Calculated properties

We ran r2SCAN+SOC on Nb<sub>2</sub>W<sub>3</sub>C<sub>2</sub>N<sub>3</sub> in P3m1, no. 156 and found that its density of states within about 0.2 eV of the Fermi level is 0.199 states/eV per atom.
We ran PBEsol+SOC on AgScMnCl<sub>6</sub> in P312, no. 149 and found that its largest spin moment on one atom is 4.419 μB and its largest orbital moment on one atom, in size is 0.003 μB.
We ran DFT (PBEsol) on Na2LiAu3C6 in R32 and found that its bulk modulus is 39 GPa.
When rocksalt magnesium selenide (+2.4% uniaxial deformation along [001]) is calculated with DFT-LDA, the static permittivity is 18.9.
When AuBiIn in F-43m, no. 216 is calculated with DFT (PBEsol), the density of states within about 0.2 eV of the Fermi level is 0.602 states/eV per atom, the mean Fermi velocity is 8.062 10⁵ m/s, the elastic constant C11 is 93.37 GPa, the elastic constant C12 is 63.28 GPa and the elastic constant C44 is -3.21 GPa.
We ran DFT (PBEsol) on Na<sub>2</sub>HfAs<sub>2</sub> in P-3m1, no. 164 and found that its volume is 22.6 Å³ per atom.
When AgScSe2 in I-42d (on the lattice of AgInSe2) is calculated with HISS, the calculated smallest direct gap is 3.309 eV.
When Sn<sub>2</sub>GeSe<sub>3</sub> in P3m1, no. 156 is calculated with DFT-LDA, the energy of formation is -0.32 eV per atom.
When Zn4SSeTe2 in Cm is calculated with N12, the calculated band gap is 0.62 eV.
We ran DFT (PBEsol) on Cs<sub>3</sub>RbTe<sub>2</sub> in P-4m2, no. 115 (-1.5% isotropic strain within the (001) plane) and found that its volume is 54.1 Å³ per atom.
When Y2AlInO6 in Cm is calculated with N12-SX, the calculated band gap is 4.64 eV.
When CaY<sub>2</sub>SbN in P4/mmm, no. 123 is calculated with r2SCAN+SOC, the density of states within about 0.2 eV of the Fermi level is 0.587 states/eV per atom.
When RbKAuAs in P21/m is calculated with DFT (PBEsol), the energy of formation is -0.47 eV per atom.
When rock-salt CaO in Fm-3m (+1.8% shear strain between [110] and [001]) is calculated with DFT-LDA, the calculated band gap is 3.33 eV. In the lab, unstrained CaO (rocksalt, Fm-3m) shows a band gap of 6.9 eV.
When TiCo3Al2 in P4/mmm is calculated with DFT-LDA, the density of states within about 0.2 eV of the Fermi level is 0.713 states/eV per atom and the largest spin moment on one atom is 0.000 μB.
We ran HSEsol on rhenium monosilicide in P2<sub>1</sub>3, no. 198 and found that its density of states within about 0.2 eV of the Fermi level is 0.455 states/eV per atom.
When AuAlS<sub>2</sub> in Ibam, no. 72 is calculated with rev-vdW-DF2, the hole mass (harmonic mean over directions) is 0.288 m_e, the shear modulus (Hill average) is 17.05 GPa, the Young's modulus (Hill average) is 42.91 GPa, the energy relative to the R-3m structure is 43.54 meV/atom and the Poisson's ratio (Hill average) is 0.258.
We ran r2SCAN+D3(BJ)-ATM on NaAuF<sub>6</sub> in R-3, no. 148 (remark: doubtful) and found that its mean electron mass is 2.45 electron masses.
When CaLaS2 in R-3m is calculated with OFR2, the volume is 23.5 Å³ per atom.
When NaAuS<sub>3</sub> in C2/c, no. 15 is calculated with hybrid DFT (HSE06) (remark: without LO-TO splitting), the top optical phonon is 473 cm⁻¹.
We ran DFT (PBEsol) on Gd<sub>2</sub>MnCo<sub>2</sub> in Immm, no. 71 (remark: not the ground state) and found that its longitudinal speed of sound in a polycrystal is 3.686 km/s, its transverse speed of sound in a polycrystal is 1.637 km/s and its elastic Debye temperature is 213.4 K.
We ran DFT (PBEsol) on NbRe<sub>4</sub> in I4/mmm, no. 139 and found that its energy of formation is 0.12 eV per atom.
When platinum monoboride in P-3m1, no. 164 is calculated with DFT (r2SCAN), the volume is 11.6 Å³ per atom. In experiments on PtB (P63/mmc), the volume is 9.91 Å³/atom (diffraction).
When GaAlSeS in P3m1, no. 156 (-1% isotropic strain within the (0001) plane) is calculated with GW (G₀W₀@r2SCAN), the calculated band gap is 2.51 eV.